compound, space group, case, theory, result, measured
Cu2GaInSe4, I-4, -2.4% biaxial strain in the (001) plane, GGA-PBEsol, unit cell dimension a 5.526 angstrom; c-axis length 11.70 angstrom; density 5.833 g/cm^3; avg. NN distance r_NN 2.408 angstrom; d_min(Ga–first shell) 2.431 angstrom; longest center-to-vertex distance in the Ga coordination polyhedron 2.431 angstrom, -
AgCrSeTe, R3m, -3% biaxial strain in the (0001) plane, GGA-PBEsol, unit cell dimension a 4.174 angstrom; c-axis length 20.57 angstrom; density 5.882 g/cm^3; avg. NN distance r_NN 2.443 angstrom; d_min(Te–first shell) 2.618 angstrom; longest center-to-vertex distance in the Te coordination polyhedron 2.740 angstrom, -
TiO2, P42/nmc, -, r²SCAN, unit cell dimension a 3.367 angstrom; c-axis length 5.205 angstrom; density 4.494 g/cm^3; avg. NN distance r_NN 1.884 angstrom, TiO2 (tetragonal 4/mmm): density = 4250 kg/m³ (single crystal)
nitratine (NaNO3), -, under biaxial strain of +1.2% in the (0001) plane, GGA-PBEsol, unit cell dimension a 5.174 angstrom; c-axis length 16.22 angstrom; density 2.252 g/cm^3; avg. NN distance r_NN 1.491 angstrom; d_min(O–first shell) 1.262 angstrom; longest center-to-vertex distance in the O coordination polyhedron 1.262 angstrom, "unstrained NaNO3 (calcite type, R-3c): a = 5.07, c = 16.81 Å (single crystal, Laue X-ray diffraction); unstrained NaNO3 (soda nitre, R-3c): density = 2.27 g/cm³ (specific gravity)"
IrPtSi2, Pmn21, -, GGA-PBEsol, unit cell dimension a 3.543 angstrom; cell length b 5.424 angstrom; c-axis length 6.023 angstrom; density 12.73 g/cm^3; avg. NN distance r_NN 2.403 angstrom; d_min(Pt–first shell) 2.402 angstrom, -
TiMnSi2, P21, -, GGA-PBEsol, unit cell dimension a 4.644 angstrom; cell length b 4.761 angstrom; c-axis length 4.660 angstrom; density 5.128 g/cm^3; avg. NN distance r_NN 2.362 angstrom; lattice parameter β (conventional cell) 92.42 degrees, -
PtNiSi2, Pmc21, under biaxial strain of -1% in the (010) plane, DFT-LDA, unit cell dimension a 3.390 angstrom; cell length b 5.811 angstrom; c-axis length 5.286 angstrom; density 9.884 g/cm^3; avg. NN distance r_NN 2.301 angstrom; d_min(Si–first shell) 2.278 angstrom, -
forsterite (Mg2SiO4), Pnma, -, r²SCAN, unit cell dimension a 10.16 angstrom; cell length b 5.962 angstrom; c-axis length 4.748 angstrom; density 3.249 g/cm^3; avg. NN distance r_NN 1.754 angstrom; d_min(Si–first shell) 1.617 angstrom, "a = 4.756, b = 10.198, c = 5.983 Å (olivine, single crystal, 300 K, single-crystal X-ray diffraction, on the paper's own axes), density = 3.2 g/cm³ (forsterite)"
Ti3NbO8, P2/m, -3% biaxial strain in the (100) plane, GGA-PBE, unit cell dimension a 4.873 angstrom; cell length b 2.893 angstrom; c-axis length 9.136 angstrom; density 4.700 g/cm^3; avg. NN distance r_NN 1.961 angstrom; d_min(O–first shell) 1.925 angstrom, -
GeSi5N8, Pm, under biaxial strain of +1% in the (001) plane, GGA-PBEsol, unit cell dimension a 7.755 angstrom; cell length b 2.968 angstrom; c-axis length 7.677 angstrom; density 3.536 g/cm^3; avg. NN distance r_NN 1.746 angstrom; d_min(Ge–first shell) 1.806 angstrom, -
SnMgO2, P4mm, under 6 GPa pressure, r2SCAN+D3(BJ), unit cell dimension a 3.757 angstrom; c-axis length 4.142 angstrom; density 4.971 g/cm^3; avg. NN distance r_NN 2.017 angstrom; d_min(Mg–first shell) 1.971 angstrom; longest center-to-vertex distance in the Mg coordination polyhedron 1.971 angstrom, -
Ru2Si, P63/mmc, under 3 GPa pressure, GGA-PBE, unit cell dimension a 4.168 angstrom; c-axis length 5.293 angstrom; density 9.604 g/cm^3; avg. NN distance r_NN 2.486 angstrom; mean radius of the first coordination shell around the ruthenium site 2.689 angstrom, "Ru2Si (orthorhombic, Pnma) at ambient pressure: density = 9.75 g/cm³"
NaLiCo2O4, Pmm2, uniaxial [001] strain of -2.4%, GGA-PBEsol, unit cell dimension a 2.847 angstrom; cell length b 3.911 angstrom; c-axis length 6.676 angstrom; density 4.730 g/cm^3; avg. NN distance r_NN 1.929 angstrom; d_min(Na–first shell) 2.128 angstrom, -
LiFeAlF6, P321, -, PBE+U, unit cell dimension a 8.534 angstrom; c-axis length 4.735 angstrom, -
InMn2AlSn2, P4mm, "AFM, alternating (001) planes", GGA-PBE, unit cell dimension a 4.296 angstrom; c-axis length 6.400 angstrom; density 6.878 g/cm^3; avg. NN distance r_NN 2.748 angstrom, -
K2NaCl3, P-3m1, "P-3m1 site ordering, fraction of unlike pairs = 33%", GGA-PBE, unit cell dimension a 4.335 angstrom; c-axis length 10.73 angstrom; density 1.974 g/cm^3; avg. NN distance r_NN 3.044 angstrom, -
TaMoN2, P3m1, -, r²SCAN, unit cell dimension a 2.888 angstrom; c-axis length 11.54 angstrom; density 12.14 g/cm^3; avg. NN distance r_NN 2.186 angstrom; d_min(Mo–first shell) 2.144 angstrom; longest center-to-vertex distance in the Mo coordination polyhedron 2.235 angstrom, -
Mg14SiBi, Amm2, -, GGA-PBE, unit cell dimension a 10.22 angstrom; cell length b 6.487 angstrom; c-axis length 10.97 angstrom; density 2.636 g/cm^3; avg. NN distance r_NN 3.100 angstrom, -
InGaAl2Sb4, P3m1, -2% biaxial strain in the (0001) plane, GGA-PBEsol, unit cell dimension a 4.316 angstrom; c-axis length 14.64 angstrom; density 5.103 g/cm^3; avg. NN distance r_NN 2.659 angstrom; d_min(Sb–first shell) 2.640 angstrom; longest center-to-vertex distance in the Sb coordination polyhedron 2.805 angstrom, -
Si4C3Ge, Pm, -, GGA-PBEsol, unit cell dimension a 5.405 angstrom; cell length b 3.186 angstrom; c-axis length 5.788 angstrom; density 3.682 g/cm^3; avg. NN distance r_NN 1.950 angstrom; lattice parameter β (conventional cell) 90.32 degrees, -
Zr2NiP, P21/m, under biaxial strain of +0.8% in the (001) plane, GGA-PBE, unit cell dimension a 5.305 angstrom; cell length b 3.677 angstrom; c-axis length 7.440 angstrom; density 6.659 g/cm^3; avg. NN distance r_NN 2.511 angstrom; d_min(Zr–first shell) 2.674 angstrom, "Zr2NiP (P21/m): a = 5.264, b = 3.676, c = 7.293 Å (experimental cell quoted from ICSD 84826, on the paper's own axes)"
Sr2V3O9, Cc, -, PBE+U, unit cell dimension a 7.662 angstrom; cell length b 16.50 angstrom; c-axis length 7.088 angstrom; lattice parameter β (conventional cell) 120.0 degrees, -
cubic Cs3Sb, -, under 1 GPa pressure, GGA-PBEsol, unit cell dimension a 8.833 angstrom; density 5.017 g/cm^3; avg. NN distance r_NN 3.825 angstrom; d_min(Cs–first shell) 3.825 angstrom; longest center-to-vertex distance in the Cs coordination polyhedron 3.825 angstrom; (V − V_0)/V_0 -6.848 %, "Cs3Sb (cubic, Fm-3m) at ambient pressure: a = 9.14 Å, density = 4.4 g/cm³"
NdMo3Fe9, Imm2, -, GGA-PBE, unit cell dimension a 4.769 angstrom; cell length b 8.647 angstrom; c-axis length 8.665 angstrom, -